Formula; Space group; Case; Functional; Remark; Theoretical bandgap [eV]; lab value
Cs5Cu2In2ReSe10; C2/c, no. 15; -; hybrid DFT (HSE06); -; 0.89; -
GeSi3; R-3m; -; hybrid DFT (HSE06); -; 0.95; -
SrBON; P21/c; -; DFT (r2SCAN); -; 3.90; -
Ag2S3; Fdd2; -; r²SCAN+rVV10; -; 0.97; -
α-AlF3; -; -; an optimally tuned hybrid; -; 14.54; band gap = 11.0 eV (approximate value)
CaTi6C3O6; P-31m; -; DFT (r2SCAN); -; 0.00; -
LiMg4RhF12; I4_1md, no. 109; -; hybrid DFT (HSE06); -; 4.52; -
Na4Ag2MnCl8; Pmmm, no. 47; -; hybrid DFT (HSE06); -; 3.58; -
Ba3HgTe3; P4/nmm, no. 129; -; G0W0 with spin-orbit coupling; -; 1.80; -
Ca2P2O7·H2O; P2_1/c, no. 14; -; hybrid DFT (HSE06); -; 7.16; -
La2H2TeF2; R-3m, no. 166; -; hybrid DFT (HSE06); -; 2.46; -
CuZrNS; R-3m, no. 166; -; HSEsol; -; 0.51; -
As6S5; P1, no. 1; -; hybrid DFT (HSE06); -; 2.22; -
MgZnBe2Te4; I-4, no. 82; start: r²SCAN; GW (G0W0@r²SCAN); -; 3.39; -
HfTaN3; Ibca, no. 73; -; hybrid DFT (HSE06); -; 1.68; -
AlRhF6; Imma, no. 74; -; hybrid DFT (HSE06); -; 3.68; -
Li2SnF6; P-31m; -; hybrid DFT (HSE06); -; 7.72; -
Mg7Co2O9; Fm-3m, no. 225; -; r²SCAN+U; -; 3.24; -
Ta5Fe8Al3Sb2; R3m, no. 160; nonmagnetic calculation; DFT (r2SCAN); -; 0.55; -
monoclinic Mg2B2O5; -; -; hybrid DFT (HSE06); -; 7.21; -
Lu2SCl4; P-1, no. 2; -; hybrid DFT (HSE06); -; 4.62; -
NdY2Ta3O12; C2/c; -; hybrid DFT (HSE06); 4f levels left out; 5.68; -
Cs5As3O10; P4_12_12, no. 92; -; hybrid DFT (HSE06); -; 5.38; -
PrEr3S6; P2_1/m, no. 11; -; DFT (r2SCAN); 4f levels left out; 1.31; -
gamma-GaSe; -; -; hybrid DFT (HSE06); -; 1.83; band gap = 2.0 eV
BaNbF7; Pa-3, no. 205; -; DFT-PBEsol; -; 5.10; -
RbFe12Co14Ga4; P3m1, no. 156; -; DFT (r2SCAN); -; 0.00; -
In3SbSe3; P3m1, no. 156; -; r²SCAN+rVV10; -; 0.38; -
Co3B; I-4, no. 82; -; DFT (r2SCAN); -; 0.00; Co3B (Pnma): band gap = 0 eV (a metal, no gap)
AgAu2Sc2InO6; C2/m, no. 12; -; hybrid DFT (HSE06); -; 1.80; -
Mg3ZnO4; C2/m, no. 12; -; evGW0; -; 5.81; -
Sr2Ca2Be3(SO4)F12; P-4, no. 81; -; hybrid DFT (HSE06); -; 8.56; -